Calculated properties

* Zr6AuBi2 (P-62m): r2SCAN meta-GGA bulk modulus 114 GPa
* LaIn3 (Pm-3m), no spin: r2SCAN meta-GGA bulk modulus 55 GPa
* TcAlSi (technetium aluminum silicide) (I4mm, tetragonal): r2SCAN+rVV10 bulk modulus 209 GPa
* Hg5Se (mercury selenide) (C2/m, monoclinic): r2SCAN+rVV10 bulk modulus 46 GPa
* ordered Ga0.25Al0.75N (Pm, monoclinic): r2SCAN meta-GGA bulk modulus 207 GPa
* Nb3Mo3AlSn (R3): r2SCAN+rVV10 bulk modulus 203 GPa
* Sr4GaSi3 (strontium gallium silicide) (Amm2, orthorhombic): r2SCAN meta-GGA bulk modulus 43 GPa
* Y4IrTe (yttrium iridium telluride) (Pnma, orthorhombic): r2SCAN meta-GGA bulk modulus 64 GPa
* intermetallic LiNiBe4 (F-43m, cubic): r2SCAN meta-GGA bulk modulus 114 GPa
* ordered CdSe0.5S0.5 (Pna21, orthorhombic): r2SCAN+rVV10 bulk modulus 58 GPa
* YMn4Ga4Al4 (I4/mmm): r2SCAN meta-GGA bulk modulus 82 GPa
* PbTi(BO3)2 (R-3): r2SCAN meta-GGA bulk modulus 123 GPa
* gallium sesquisulfide (R-3c, rhombohedral): r2SCAN meta-GGA bulk modulus 97 GPa [expt.: Ga2S3 (Cc): bulk modulus = 49 GPa (powder, high-pressure X-ray diffraction data of Lai et al.)]
* Sc3SbTe3 (I4132, cubic): r2SCAN+rVV10 bulk modulus 49 GPa
* intermetallic CaAgSn (P-6m2, hexagonal): DFT (PBEsol) bulk modulus 56 GPa
* monoclinic WCdSr2O6: r2SCAN meta-GGA bulk modulus 137 GPa
* chalcopyrite copper aluminium diselenide (I-42d, tetragonal): r2SCAN+rVV10 bulk modulus 75 GPa [expt.: bulk modulus = 84 GPa (chalcopyrite)]
* ZnTi5N6 (C2/m): r2SCAN meta-GGA bulk modulus 279 GPa
* intermetallic V3W5 (P4/mmm, tetragonal): r2SCAN meta-GGA bulk modulus 274 GPa
* Ca4MnO5 (calcium manganese oxide) (C2/m, monoclinic): r2SCAN+U bulk modulus 123 GPa
* ordered Bi2Te2.5Se0.5 (R-3m, rhombohedral): r2SCAN+rVV10 bulk modulus 30 GPa
* Er5Zr3N8 (R-3m): r2SCAN meta-GGA bulk modulus 215 GPa
* Na2MgSnS4 (sodium magnesium tin sulfide) (C2, monoclinic): r2SCAN+rVV10 bulk modulus 23 GPa
* La2YC (P-3m1): r2SCAN meta-GGA bulk modulus 41 GPa